Calculated properties

With r2SCAN, we obtain for AlIn5P6 in No. 115 a mean atomic volume of 25 Å^3/atom.
Calculations on AlBP2 in No. 160 (at 6 GPa) with PBEsol+D3(BJ) yield a mean atomic volume of 15 Å^3/atom.
Experiment gives BBr3 (P63/m) at ambient pressure a volume of 30.65 Å³/atom (diffraction). Calculations on BBr3 in P63/m (at 3 GPa) with HSE06+D3 yield a mean atomic volume of 26 Å^3/atom.
With r2SCAN, we obtain for ZrMnO3 in No. 148 a mean atomic volume of 12 Å^3/atom.
With MS-PBEl, we obtain for AlBiPAs in No. 160 a mean atomic volume of 28 Å^3/atom.
With HSE06, we obtain for Zn4MgS3Te2 in No. 44 a mean atomic volume of 24 Å^3/atom.
Calculations on Al2TiHf3C2 in No. 156 with r2SCAN yield a mean atomic volume of 16 Å^3/atom.
With r2SCAN, we obtain for WScN3 in No. 11 a mean atomic volume of 14 Å^3/atom.
Calculations on SnMn3As in No. 115 with r2SCAN yield a mean atomic volume of 21 Å^3/atom.
With PBEsol, we obtain for Mg4K2Cs2SbAs3 in No. 107 ((001)-plane biaxial strain: -0.75%) a mean atomic volume of 30 Å^3/atom.
With HISS, we obtain for PtMn3As in No. 115 a mean atomic volume of 21 Å^3/atom.
With r2SCAN, we obtain for Pt3Se4S4 in R3 a mean atomic volume of 20 Å^3/atom.
With BEEF-vdW, we obtain for Sc2Te in No. 139 ((001)-plane biaxial strain: -3%) a mean atomic volume of 22 Å^3/atom.
Calculations on Li6As2O6SeS in No. 146 with PBEsol yield a mean atomic volume of 14 Å^3/atom.
Calculations on Pd2ScMg2 in No. 12 (uniaxially strained by +1.6% along [001]) with MS-B86bl yield a mean atomic volume of 18 Å^3/atom.
In the lab, MgTiO3 (R-3) shows a volume of 10.25 Å³/atom (diffraction). With r²SCAN0+SOC, we obtain for orthorhombic perovskite magnesium metatitanate in No. 62 a mean atomic volume of 10 Å^3/atom.